{"formula": "KC4N3", "sg": "P-1", "xc": "PBEsol", "V/N [Å³/atom]": 18.6}
{"formula": "NbCo2Ni", "sg": "P4/mmm", "xc": "MACE-MPA-0 (machine-learned potential)", "softest optical mode frequency at q = 0 (negative if unstable) [cm^-1]": 164.0}
{"formula": "tetragonal In2Mg6Sr", "sg": "P4/mmm", "xc": "r²SCAN", "remark": "without LO-TO splitting", "highest optical phonon frequency at Γ [cm^-1]": 247}
{"formula": "tetragonal Ag2GeLaSi", "sg": "I4mm", "case": "(001) plane strained biaxially by +1.2%", "xc": "HSE06", "softest optical mode frequency at q = 0 (negative if unstable) [cm^-1]": 80.29}
{"formula": "tetragonal ordered Hf0.5Ti0.5Au", "sg": "P4mm", "xc": "PBEsol+DMFT", "largest paramagnetic-state d-shell local moment at long times [μB]": 0.134, "maximum short-time (τ = 0) d-shell moment [μB]": 1.647, "quasiparticle mass enhancement 1/Z": 1.091}
{"formula": "orthorhombic carborundum", "sg": "Imm2", "xc": "PET-MAD-S 1.6 (machine-learned potential)", "V/N [Å³/atom]": 10.7, "measured": "SiC (R3m): volume 10.35 Å³/atom (diffraction)"}
{"formula": "orthorhombic Bi6Mg4O13", "sg": "Amm2", "xc": "MACE-MPA-0 (machine-learned potential)", "V/N [Å³/atom]": 15.8}
{"formula": "Ni2MoWGe4Si4", "sg": "C222", "case": "on the lattice of Ti2MoWGe4Si4", "xc": "PET-OMat-S (machine-learned potential)", "remark": "doubtful: the cells may differ in a second way, such as a distortion that only some of them made, so their differences needn't come from the stated change; without LO-TO splitting", "highest optical phonon frequency at Γ [cm^-1]": 329}